Simulation summary

Crystal & Space group & Theory & Atomic volume [Å³ per atom] & measured \\
\hline
Sr6Pd5 & Immm & r²SCAN & 27.9 & - \\
C2 Ga2 Ti3 V1 & P3m1 & r²SCAN & 13.1 & - \\
Ni5RuZn4 & P4/mmm & r²SCAN & 11.7 & - \\
Ir4 Pt1 Rh7 & P-1 & r²SCAN & 14.0 & - \\
CsPb2O4 & R3m & r²SCAN & 20.4 & - \\
Remeika phase Nd3Rh4Sn13 & - & r²SCAN & 23.2 & volume = 22.64 Å³/atom (diffraction) \\
Bi1 Cu1 Se3 Sn1 & P21/m & r2SCAN+rVV10 & 25.2 & - \\
Ga1 Mn1 Pt1 Zn1 & I-4m2 & r²SCAN & 14.3 & - \\